Simulation summary

r2SCAN+U predicts that kutnohorite CaMn(CO3)2 has a maximum magnetic moment on an individual atom of 4.30 μ_B, a spontaneous magnetization of 0.00 T and an energy of the lowest non-ferromagnetic order relative to the ferromagnetic state of -2 meV per magnetic atom. r2SCAN+U gives CdNiPd3O8 [R-3m] a maximum magnetic moment on an individual atom of 1.70 μ_B, a spontaneous magnetization of 0.00 T and an energy of the lowest non-ferromagnetic order relative to the ferromagnetic state of -9 meV per magnetic atom. r2SCAN+rVV10 gives GdAgHg4Cd6Te6Se6 [P1] (remark: the magnetic order is undecided) a maximum magnetic moment on an individual atom of 7.02 μ_B, a spontaneous magnetization of 0.11 T and an energy of the lowest non-ferromagnetic order relative to the ferromagnetic state of 0.0 meV per magnetic atom. r2SCAN predicts that Ni2RuWRe2O12 [Cmmm] (remark: the magnetic order is undecided) has a maximum magnetic moment on an individual atom of 1.59 μ_B, a spontaneous magnetization of 0.24 T, a spin polarization ratio at the Fermi energy (absolute value) of 100 % and an energy of the lowest non-ferromagnetic order relative to the ferromagnetic state of 0.0 meV per magnetic atom. r2SCAN predicts that Ni7CoOSe15 [P1] has a maximum magnetic moment on an individual atom of 1.27 μ_B, a spontaneous magnetization of 0.00 T and an energy of the lowest non-ferromagnetic order relative to the ferromagnetic state of -105 meV per magnetic atom. r2SCAN+U predicts that Ca8Ni15O21(BO5)(O2)7 [P1] (remark: the magnetic order is undecided) has a maximum magnetic moment on an individual atom of 1.17 μ_B, a spontaneous magnetization of 0.04 T and an energy of the lowest non-ferromagnetic order relative to the ferromagnetic state of -11 meV per magnetic atom. r2SCAN gives YFe3GaB [P6/mmm] a maximum magnetic moment on an individual atom of 2.35 μ_B, a spontaneous magnetization of 0.00 T, a spin polarization ratio at the Fermi energy (absolute value) of 0.00 % and an energy of the lowest non-ferromagnetic order relative to the ferromagnetic state of -42 meV per magnetic atom. r2SCAN predicts that Ru3Al2Te [P4/nmm] (remark: the magnetic order is undecided) has a maximum magnetic moment on an individual atom of 0.34 μ_B, a spontaneous magnetization of 0.10 T, a spin polarization ratio at the Fermi energy (absolute value) of 22 % and an energy of the lowest non-ferromagnetic order relative to the ferromagnetic state of 0.0 meV per magnetic atom. r2SCAN+rVV10 predicts that BiSnNb2S4 [P2_1/c] (remark: the magnetic order is undecided) has a maximum magnetic moment on an individual atom of 0.17 μ_B, a spontaneous magnetization of 0.02 T, a spin polarization ratio at the Fermi energy (absolute value) of 26 % and an energy of the lowest non-ferromagnetic order relative to the ferromagnetic state of 1 meV per magnetic atom. r2SCAN gives Fe7Co [Im-3m] a maximum magnetic moment on an individual atom of 2.82 μ_B, a spontaneous magnetization of 2.55 T, a spin polarization ratio at the Fermi energy (absolute value) of 64 % and an energy of the lowest non-ferromagnetic order relative to the ferromagnetic state of 181 meV per magnetic atom. r2SCAN+U gives CaFe2Sb2(PO4)6 [R-3] a maximum magnetic moment on an individual atom of 4.05 μ_B, a spontaneous magnetization of 0.00 T and an energy of the lowest non-ferromagnetic order relative to the ferromagnetic state of -1 meV per magnetic atom. r2SCAN predicts that NiMn3Mo2N6 [R-3m] has a maximum magnetic moment on an individual atom of 3.55 μ_B, a spontaneous magnetization of 0.00 T, a spin polarization ratio at the Fermi energy (absolute value) of 0.00 % and an energy of the lowest non-ferromagnetic order relative to the ferromagnetic state of -159 meV per magnetic atom. r2SCAN+rVV10 predicts that Ca4LaCu4O8Cl2 [I4/mmm] has a maximum magnetic moment on an individual atom of 0.38 μ_B, a spontaneous magnetization of 0.00 T, a spin polarization ratio at the Fermi energy (absolute value) of 0.00 % and an energy of the lowest non-ferromagnetic order relative to the ferromagnetic state of -33 meV per magnetic atom. r2SCAN gives HfTiSiS2 [P4/nmm] (remark: the magnetic order is undecided) a maximum magnetic moment on an individual atom of 0.54 μ_B, a spontaneous magnetization of 0.00 T, a spin polarization ratio at the Fermi energy (absolute value) of 0.00 % and an energy of the lowest non-ferromagnetic order relative to the ferromagnetic state of -3 meV per magnetic atom. HSE06 gives Cu4Mg4NiO9 [Imm2] a maximum magnetic moment on an individual atom of 1.67 μ_B and a spontaneous magnetization of 0.00 T. r2SCAN+U predicts that Nd3Cu2Hf(PO4)(SO4)3(TeO3)4 [P1] (remark: 4f moments left out) has a maximum magnetic moment on an individual atom of 0.73 μ_B. HSE06 predicts that ordered Cs0.25Rb0.75VF3 [P6_3/mmc] has a maximum magnetic moment on an individual atom of 2.25 μ_B, a spontaneous magnetization of 0.00 T and an energy of the lowest non-ferromagnetic order relative to the ferromagnetic state of -96 meV per magnetic atom. In experiments on BaMnO3 (P63cm), the ordered moment is 1.31 μB (for Mn, at 1.7 K, by neutron diffraction, on a powder). r2SCAN predicts that 4H-BaMnO3 [P63/mmc] has a maximum magnetic moment on an individual atom of 2.43 μ_B, a spontaneous magnetization of 0.00 T and an energy of the lowest non-ferromagnetic order relative to the ferromagnetic state of -88 meV per magnetic atom. r2SCAN gives UNTe [P4/nmm] (remark: the magnetic order is undecided) a maximum magnetic moment on an individual atom of 1.13 μ_B, a spontaneous magnetization of 0.18 T, a spin polarization ratio at the Fermi energy (absolute value) of 98 % and an energy of the lowest non-ferromagnetic order relative to the ferromagnetic state of 3 meV per magnetic atom. r2SCAN predicts that V2W [P-3m1] has a maximum magnetic moment on an individual atom of 0.18 μ_B, a spontaneous magnetization of 0.10 T and a spin polarization ratio at the Fermi energy (absolute value) of 12 %. r2SCAN+U gives MnSi2(P2O7)3 [P2_1/c] (remark: the magnetic order is undecided) a maximum magnetic moment on an individual atom of 2.55 μ_B, a spontaneous magnetization of 0.11 T and an energy of the lowest non-ferromagnetic order relative to the ferromagnetic state of 0.0 meV per magnetic atom. r2SCAN gives W2Ni3Si [R-3m] a maximum magnetic moment on an individual atom of 0.40 μ_B, a spontaneous magnetization of 0.21 T, a spin polarization ratio at the Fermi energy (absolute value) of 6 % and an energy of the lowest non-ferromagnetic order relative to the ferromagnetic state of 5 meV per magnetic atom. r2SCAN gives Mn3FeCo4Bi2 [I4/mmm] a maximum magnetic moment on an individual atom of 3.76 μ_B, a spontaneous magnetization of 1.50 T, a spin polarization ratio at the Fermi energy (absolute value) of 8 % and an energy of the lowest non-ferromagnetic order relative to the ferromagnetic state of 7 meV per magnetic atom. r2SCAN gives CsZr4In2Ga2 [Cmmm] a maximum magnetic moment on an individual atom of 0.34 μ_B, a spontaneous magnetization of 0.00 T, a spin polarization ratio at the Fermi energy (absolute value) of 0.00 % and an energy of the lowest non-ferromagnetic order relative to the ferromagnetic state of -9.2 meV per magnetic atom.